Calculated properties

* Ga<sub>2</sub>Sn<sub>2</sub>S<sub>5</sub> in Pna2<sub>1</sub>, no. 33: BEEF-vdW volume 25.6 Å³ per atom [lab value: volume = 23.33 Å³/atom (diffraction)]